Compound; Symmetry; Case; Method; Remark; Static dielectric constant; experiment
Mg3SeTe2; Imm2, No. 44; +3% uniaxial deformation along [100]; DFT-PBEsol; -; 8; -
MgO; -; -; DFT-r2SCAN; -; 10; static permittivity = 9.8 (bulk)
cubic perovskite CsSrF3; -; lattice fixed to that of CsHgF3; DFT-PBE; -; 21; -
half-Heusler TiCoAs; -; at 10 gigapascals; DFT-PBEsol; -; 27; -
GaAs; P63mc, No. 186; lattice fixed to that of GaP; DFT-PBEsol; doubtful; 13; unstrained GaAs (cubic, F-43m): static permittivity = 13.1
anatase HfO2; I41/amd, No. 141; -; DFT-PBE; -; 13; HfO2 (phase not stated): static permittivity = 24
KLiTe; P4/nmm, No. 129; (001) biaxial strain, ε = -1.5%; DFT-PBEsol; -; 8; -
4H-SiC; P63mc, No. 186; (11-20) biaxial strain, ε = +1%; DFT-PBEsol; -; 11; unstrained SiC (4H, P63mc): static permittivity = 10.2
LiBS2; P3m1, No. 156; -2% uniaxial deformation along [0001]; DFT (LDA); -; 12; -
TiSiO4; Cmmm; -; DFT-PBEsol; doubtful; 103; Ti0.5Si0.5O2 (alloy): static permittivity = 23 (sol-gel film calcined at 600 C, 0.5 kHz to 13 MHz, approximate)
ordered Sc0.5In0.5N; R-3m, No. 166; -; DFT-PBEsol; -; 43; -
Li8PbO6; R-3, No. 148; -; DFT-PBE; -; 13; -
ordered ZnSe0.25S0.75; P-43m, No. 215; -; DFT-PBEsol; -; 9; -
Tl3Br2I; P-6m2, No. 187; +1% uniaxial deformation along [0001], cell otherwise fixed; DFT-PBEsol; -; 19; -
B1 AgCl; -; (001) biaxial strain, ε = -1%; DFT (LDA); -; 11; unstrained AgCl (Fm-3m): static permittivity = 11.1
rock salt SrTe; -; (111) biaxial strain, ε = -3.6%; DFT-PBEsol; -; 11; -
ScCuS2; P3m1, No. 156; at 6 gigapascals; DFT-PBE; -; 19; -
zinc blende GaN; -; -; DFT-PBEsol; -; 11; static permittivity = 9.4 (zincblende, 300 K)
YAlO3; R-3c, No. 167; -; DFT-PBEsol; doubtful; 56; YAlO3 (Pnma): static permittivity = 16 (298 K)
α-Ga2O3; R-3c, No. 167; (0001) biaxial strain, ε = +1.2%; DFT-r2SCAN; -; 15; Ga2O3 (alpha, corundum, R-3c): static permittivity = 18.01 (film, along c, 300 K, infrared ellipsometry with LST relation)
ordered Sc0.25In0.75N; P-43m, No. 215; -; DFT-PBEsol; doubtful; 13; -
HfSn3O8; P2, No. 3; -; DFT-PBE; -; 15; -
NaBiTi2O6; R3, No. 146; -0.8% uniaxial deformation along [0001]; DFT-PBEsol; -; 78; unstrained Na0.5Bi0.5TiO3 (rhombohedral perovskite, R3c): static permittivity = 150 (ceramic, 10 K, IR and THz spectroscopy)
Y2O3; R-3c; on the lattice of In2O3; DFT-PBE; -; 13; unstrained Y2O3 (cubic, Ia-3): static permittivity = 15
BaI2; P-62m, No. 189; -; PBE+D3(BJ); -; 13; -
SnPt2S6; P-31m, No. 162; under biaxial strain of +2% in the (0001) plane, other dimensions fixed; PBE+D3(BJ); doubtful; 15; -
wurtzite ZnSe; -; (0001) biaxial strain, ε = +0.75%; DFT-PBEsol; doubtful; 10; unstrained ZnSe (F-43m): static permittivity = 9.2 (300 K)
HfGeO4; Cmmm; -; DFT-PBEsol; -; 20; -
Hf2TiSiO8; I-4m2; +3.6% shear strain between [110] and [001]; DFT-PBEsol; -; 17; -
Sc2AlN3; P-3m1; -; DFT-r2SCAN; -; 35; -
SnZrO3; R3m, No. 160; under biaxial strain of +1% in the (0001) plane, other dimensions fixed; PBE+D3(BJ)-ATM; -; 27; -
Ge3SnO8; C2/m; -; DFT-PBEsol; doubtful; 15; -